C7H3ClN2O2 (#2), at 1.5 GPa | r2SCAN+D3(BJ) | volume per atom 11.1 Å³/atom [experiment: C7H3ClN2O2 (P-1) at ambient pressure: volume 12.91 Å³/atom (294 K, diffraction)]
zirconium niobium chromium carbide ZrNb2CrC4 (#160) | DFT-PBEsol | volume per atom 10.7 Å³/atom
mercury lead selenide HgPbSe (#156) | DFT-PBEsol (remark: doubtful) | unit-cell parameter a 4.300 Å
strontium ruthenium iron oxide Sr2RuFeO6 (#12), +1% uniaxial strain along [100] | DFT-r2SCAN | theoretical energy gap 0.20 eV
CsF5KMoO (#44), +2% biaxial strain in the (010) plane | DFT-r2SCAN | largest on-site spin moment 0.896 Bohr magnetons | strain energy 0.141 meV atom⁻¹ | mean biaxial stress (tension positive) 0.351 GPa
TiTaFeRh intermetallic (#216) | BLYP | density of states N(E) averaged over approximately EF ± 0.2 eV 1.103 states/eV per atom | Fermi velocity averaged over the Fermi surface 3.184 10⁵ m/s | electron spin polarization in an energy window around EF 17.86 % | largest on-site spin moment 1.451 Bohr magnetons
Be2HgS2Te (#156) | DFT-r2SCAN | theoretical density 5.513 g/cm³ | avg. NN distance rNN 2.269 Å | unit-cell parameter a 3.577 Å | unit-cell parameter c 22.31 Å | average Be-site bond length (4 nearest neighbors) 2.211 Å
scandium copper oxide Sc4CuO7 (#12) | DFT-HSE06 | theoretical energy gap 0.00 eV